| formula | space group | case | theory | remark | result | lab value |
|---|---|---|---|---|---|---|
| (0001) α-quartz silica surface | - | 9.1 Å slab | DFT-PBEsol | - | valence band maximum below the vacuum level 8.4 eV | SiO2 (amorphous): ionisation energy 9.4 eV |
| trigonal Ga4PAs2Sb | P3m1, no. 156 | - | DFT-PBE | - | N(E) within ~0.4 eV of EF 0.054 states/eV per atom | - |
| monoclinic ordered In0.5Ga0.5N | Cm, no. 8 | - | PET-OMat-S (machine-learned potential) | - | cell volume per atom 14 Å³ per atom | - |
| (111) fcc rhodium surface | - | 8.7 Å slab | SCAN | - | calculated bandgap energy 0.0 eV | bulk Rh (Fm-3m): band gap 0 eV (a metal, no gap) |
| (11-20) trigonal HfAl2CdO6 surface | P-3m1, no. 164 | 5.1 Å slab | DFT-PBE | - | mean NN distance 1.865 Å; slab thickness between the outermost nuclei 3.960 Å; closest atom–atom distance 1.726 Å | - |
| (100) orthorhombic SnHfO4 surface | Cmmm, no. 65 | 16.9 Å slab | optB88-vdW | - | valence band maximum below the vacuum level 7.7 eV | - |
| rhombohedral NbTaLi2S6 | R3, no. 146 | neutral vacant Li site (site 1 of 2), 30-atom supercell | optB86b-vdW | doubtful | net spin magnetization integrated over the cell 0.000 μ_B; maximum local spin moment 0.000 μ_B | - |
| gallium telluride | - | neutral Ga-on-Te antisite in a sheet, 36-atom supercell | WC | - | maximum local spin moment 0.223 μ_B | - |